{"compound": "CsRhS2", "space_group": "R-3m, no. 166", "method": "PET-MAD-S 1.6 (machine-learned potential)", "shear modulus (Hill average) [GPa]": 37.36, "Young's modulus (Hill average) [GPa]": 95.12, "elastic constant C11 [GPa]": 140.3, "elastic constant C12 [GPa]": 44.57, "elastic constant C13 [GPa]": 39.39, "elastic constant C33 [GPa]": 107.5}
{"compound": "Al4S4TeSe", "space_group": "Cm, no. 8", "system": "-4.5% equibiaxial strain in (100), other strain components zero", "method": "r2SCAN+D3(BJ)", "energy relative to the unstrained cell [meV/atom]": 51.38, "mean in-plane stress, positive in tension [GPa]": -8.923}
{"compound": "LaNiSiN", "space_group": "P4/nmm, no. 129", "method": "DFT-PBEsol", "density of states within about 0.2 eV of the Fermi level [states/eV per atom]": 0.490, "shear modulus (Hill average) [GPa]": 71.00, "Young's modulus (Hill average) [GPa]": 184.1, "elastic constant C11 [GPa]": 213.2, "elastic constant C12 [GPa]": 107.7, "elastic constant C13 [GPa]": 110.5}
{"compound": "YTlSnI6", "space_group": "P312, no. 149", "method": "PBE0", "volume [Å³/atom]": 46.9}
{"compound": "YK2BiSeS3", "space_group": "Pm, no. 6", "method": "r2SCAN+rVV10", "remark": "doubtful", "hole mass (harmonic mean over directions) [m_e]": 0.651}
{"compound": "Zr7Cr", "space_group": "Cmmm, no. 65", "method": "DFT-PBEsol", "bulk modulus [GPa]": 101}
{"compound": "As2S2Te", "space_group": "R3m", "method": "LAK", "remark": "doubtful: it includes the strain energy of another functional's geometry", "formation energy [eV/atom]": 0.06}
{"compound": "Mg2CdZnO4", "space_group": "P-4m2, no. 115", "system": "(001) biaxial strain, ε = +2%", "method": "DFT-HSE06", "theoretical smallest direct gap [eV]": 2.928}
{"compound": "ScZr2ZnCu2Al3", "space_group": "Amm2, no. 38", "method": "DFT-PBEsol", "density of states within about 0.2 eV of the Fermi level [states/eV per atom]": 0.421, "shear modulus (Hill average) [GPa]": 66.92, "Young's modulus (Hill average) [GPa]": 168.4, "Poisson's ratio (Hill average)": 0.259, "longitudinal speed of sound in a polycrystal [km/s]": 6.071, "transverse speed of sound in a polycrystal [km/s]": 3.464}
{"compound": "SiSn", "space_group": "Fmmm", "system": "+1.6% biaxial strain in the (010) plane, other dimensions held", "method": "DFT-r2SCAN", "theoretical band gap [eV]": 0.00}
{"compound": "ordered Cd0.2Hg0.8Se", "space_group": "I-4, no. 82", "method": "N12", "remark": "without LO-TO splitting", "highest zone-center phonon [cm-1]": 176}
{"compound": "KNa2Au3P2", "space_group": "R-3m, no. 166", "system": "shear strain of +1.5% between the [1-100] and [0001] directions", "method": "DFT-PBEsol", "lowest optical phonon at the zone centre (negative if imaginary) [cm⁻¹]": 34.99}
{"compound": "RbScMnCl6", "space_group": "P312, no. 149", "method": "r2SCAN+rVV10", "remark": "doubtful", "electron effective mass [m_e]": 4.03}
{"compound": "ilmenite-type zinc metastannate", "system": "+1.2% [0001] uniaxial strain", "method": "HISS", "theoretical band gap [eV]": 4.68, "experiment": "unstrained ZnSnO3 (R-3): optical gap = 3.7 eV (at an unstated temperature, by optical absorption)"}
{"compound": "LaSc2LuO6", "space_group": "P3m1, no. 156", "method": "DFT-PBEsol", "electron effective mass [m_e]": 1.13}
{"compound": "alpha-magnesium chloride", "method": "rVV10", "formation energy [eV/atom]": -2.08, "experiment": "formation enthalpy = -641 kJ/mol (trigonal)"}
{"compound": "Sc4As3S", "space_group": "Cmmm, no. 65", "system": "(001) biaxial strain, ε = +2%", "method": "DFT-r2SCAN", "lattice constant a [Å]": 7.812, "lattice constant b [Å]": 11.04, "lattice constant c [Å]": 3.784, "density [g/cm³]": 4.444, "mean distance to the nearest neighbour [Å]": 2.719, "shortest distance from Sc to its first shell of neighbours [Å]": 2.716}
{"compound": "MgCd3S3Se", "space_group": "P3m1, no. 156", "system": "pressure: 2 GPa", "method": "SCAN", "volume [Å³/atom]": 24.6}
{"compound": "ZrNb5C6", "space_group": "P4/mmm", "method": "WC", "density of states within about 0.4 eV of the Fermi level [states/eV per atom]": 0.354}
{"compound": "Mg6SeTe5", "space_group": "R3, no. 146", "method": "DFT-PBEsol", "elastic constant C13 [GPa]": 27.11, "elastic constant C33 [GPa]": 57.42, "elastic constant C44 [GPa]": 10.33, "Poisson's ratio (Hill average)": 0.360, "longitudinal speed of sound in a polycrystal [km/s]": 3.771, "transverse speed of sound in a polycrystal [km/s]": 1.763}
{"compound": "In3Ga2Al2Sb7", "space_group": "I-4m2, no. 119", "method": "HISS", "electron effective mass [m_e]": 0.08}
{"compound": "In3GaTeSeS2", "space_group": "Cm, no. 8", "method": "PBEsol+D3(BJ)", "electron effective mass [m_e]": 0.10}
{"compound": "Na3AuTe2", "space_group": "R-3c, no. 167", "method": "WC", "hole mass (harmonic mean over directions) [m_e]": 0.775, "shear modulus (Hill average) [GPa]": 8.37, "Young's modulus (Hill average) [GPa]": 22.22, "elastic constant C11 [GPa]": 29.05, "elastic constant C12 [GPa]": 17.62}
{"compound": "Ba2AlSi3", "space_group": "Imm2", "system": "on the lattice of Ca2AlSi3", "method": "DFT-HSE06", "density of states within about 0.2 eV of the Fermi level [states/eV per atom]": 0.341}
{"compound": "BaSr2Cu6Ga3", "space_group": "C2/m", "method": "DFT-PBEsol", "highest zone-centre vibration of the computed cell [cm⁻¹]": 231.1, "energy of mixing from BaCu2Ga and SrCu2Ga in the R-3m structure [meV/atom]": 2.353}
{"compound": "beta-tungsten diphosphide", "system": "(001) biaxial strain, ε = +1%", "method": "DFT-r2SCAN", "longest distance from P to its first shell of neighbours [Å]": 2.163, "strain normal to the (001) plane [%]": -0.641}
{"compound": "Zr3N2", "space_group": "R-3m, no. 166", "system": "uniaxial [1-100] strain of +2.4%, laterally clamped", "method": "PET-MAD-S 1.6 (machine-learned potential)", "energy relative to the unstrained cell [meV/atom]": 7.381, "uniaxial stress, positive in tension [GPa]": 6.540}
{"compound": "barium molybdate", "space_group": "P2_1/m, no. 11", "method": "DFT-r2SCAN", "formation energy [eV/atom]": -2.71, "experiment": "BaMoO4 (tetragonal, I41/a): formation enthalpy = -1516.3 kJ/mol (298 K)"}
{"compound": "LuZrF6", "space_group": "Fm-3m, no. 225", "method": "DFT-r2SCAN", "lowest optical phonon at the zone centre (negative if imaginary) [cm⁻¹]": 47.18}
{"compound": "Ta10CoIr", "space_group": "C2/m, no. 12", "method": "rev-vdW-DF2", "magnetic moment [μB/atom]": 0.05}
{"compound": "Sr2NbO4", "space_group": "I4/mmm, no. 139", "method": "MACE-MPA-0 (machine-learned potential)", "shear modulus (Hill average) [GPa]": 50.98, "Young's modulus (Hill average) [GPa]": 133.7, "elastic constant C11 [GPa]": 226.7, "elastic constant C12 [GPa]": 45.35, "elastic constant C13 [GPa]": 78.87, "elastic constant C33 [GPa]": 201.0}
{"compound": "Na3AsSe4", "space_group": "I-42m, no. 121", "system": "in the Na3SbSe4 lattice", "method": "DFT-PBEsol", "lowest optical phonon at the zone centre (negative if imaginary) [cm⁻¹]": 31.06, "mean electronic relative permittivity": 4.283, "long-wavelength refractive index (mean over directions)": 2.070}